Computed values

Experiment gives Nb2O5 (C2/c) a volume of 11.91 Å³/atom (diffraction). We ran PBE on Nb2O5 [Cmmm] and found that its cell volume per atom is 14.0 Å³ per atom.

We ran LDA on Al2PSb [P-4m2] and found that its cell volume per atom is 23.9 Å³ per atom.